Simulation summary

At the PBEsol level, B2 RhFe (Pm-3m, no. 221) (on the lattice of RhGa) shows a magnetic moment of 2.11 μB/atom. Experiment gives unstrained RhFe (CsCl-type, Pm-3m) a saturation moment per atom of 1.85 μB (polycrystal, 52.0 at.% Rh; high-temperature ferromagnetic phase, extrapolated to 0 K, magnetization). According to r2SCAN, ZrTaCrC (P-6m2, no. 187) has a magnetic moment of 0.46 μB/atom. At the r2SCANh level, Sc<sub>2</sub>MnTiO<sub>6</sub> (R3, no. 146) shows a magnetic moment of 0.50 μB/atom. According to WC, C15 UAl<sub>2</sub> (+2.4% uniaxial strain along [001]) has a magnetic moment of 0.80 μB/atom. According to PBEsol, BaCr<sub>2</sub>O<sub>4</sub> (I4<sub>1</sub>/amd, no. 141) (on the lattice of BaMo2O4) has a magnetic moment of 0.00 μB/atom. According to LDA, Ni<sub>5</sub>CoCu<sub>4</sub>Bi<sub>2</sub> (Cm, no. 8) has a magnetic moment of 0.21 μB/atom. At the BEEF-vdW level, Sm<sub>3</sub>InO (Pm-3m, no. 221) shows a magnetic moment of 3.59 μB/atom. At the v2-sregTM level, Mn<sub>2</sub>AlAu (P4/mmm, no. 123) shows a magnetic moment of 1.49 μB/atom. According to r2SCAN, Pt2NiZn (Pmmm) (spins alternating (100) planes) has a magnetic moment of 0.00 μB/atom. At the LDA level, C<sub>12</sub>H<sub>36</sub>Cl<sub>12</sub>O<sub>6</sub>S<sub>6</sub>Tc<sub>3</sub> (P-1, no. 2) shows a magnetic moment of 0.12 μB/atom. At the TASK level, K<sub>3</sub>OsS<sub>4</sub> (I4/mmm, no. 139) (on the lattice of Rb3OsS4) shows a magnetic moment of 0.13 μB/atom. According to r2SCAN, FePdS<sub>2</sub> (P-6m2, no. 187) (-3% uniaxial strain along [0001], other dimensions held) has a magnetic moment of 0.61 μB/atom. At the vdW-DF-cx level, YCo2In (P63/mmc) shows a magnetic moment of 0.43 μB/atom. At the PBEsol level, Sc4TiMnNi6 (P-3m1) shows a magnetic moment of 0.26 μB/atom. At the PBEsol level, Zr4Co3NiSi4 (I-42m) (remark: doubtful: the smearing may have much effect on the result) shows a magnetic moment of 0.21 μB/atom. According to HSE06, Co<sub>4</sub>PtNi (P-6m2, no. 187) has a magnetic moment of 1.62 μB/atom. According to r2SCAN, BaAg<sub>2</sub>MnS<sub>4</sub> (I222, no. 23) has a magnetic moment of 0.40 μB/atom. According to r2SCAN, TiCo4Cu3 (I4/mmm) (at 9 GPa) (remark: doubtful) has a magnetic moment of 0.71 μB/atom. According to r2SCAN, FePd<sub>2</sub>Zn (I4/mmm, no. 139) (spins up-down-up-down) has a magnetic moment of 0.00 μB/atom. At the r2SCAN+rVV10 level, Ba<sub>2</sub>VInAl<sub>2</sub>S<sub>8</sub> (P-42m, no. 111) (on the lattice of Sr2VInAl2S8) shows a magnetic moment of 0.14 μB/atom. At the HSE12s level, Pd<sub>2</sub>CoNi<sub>4</sub> (Imm2, no. 44) shows a magnetic moment of 0.92 μB/atom. According to r2SCAN+SOC, CoNi (Pm-3m, no. 221) has a magnetic moment of 1.28 μB/atom. In experiments on CoNi (alloy, Fm-3m), the saturation moment per atom is 1.235 μB (magnetic induction). According to revTPSS, Co<sub>3</sub>NiCu<sub>2</sub> (P4mm, no. 99) has a magnetic moment of 0.95 μB/atom. At the SCAN level, VCrMnGe (F-43m, no. 216) (remark: doubtful) shows a magnetic moment of 0.50 μB/atom. At the r2SCAN+rVV10 level, Ni2Cu2Zn (R-3m) shows a magnetic moment of 0.24 μB/atom. At the LDA level, Fe3Ni (Immm) (at 2 GPa) shows a magnetic moment of 2.03 μB/atom. According to r2SCAN, MnPt7Si2 (I4/mmm) has a magnetic moment of 0.44 μB/atom. At the PBEsol level, SrCaCo<sub>4</sub>Al<sub>4</sub>N<sub>8</sub> (P1, no. 1) shows a magnetic moment of 0.08 μB/atom. According to r2SCAN+rVV10, TiMoHfO9 (P4mm) (on the lattice of TiMoIrO9) has a magnetic moment of 0.33 μB/atom. According to optPBE-vdW, Mg<sub>2</sub>CuFeO<sub>3</sub>Se (P4/nmm, no. 129) has a magnetic moment of 0.43 μB/atom. At the HSE06 level, Cu<sub>2</sub>CrSe<sub>4</sub> (Ama2, no. 40) shows a magnetic moment of 0.13 μB/atom. At the WC level, Cu2MnGa (Fm-3m) shows a magnetic moment of 0.88 μB/atom.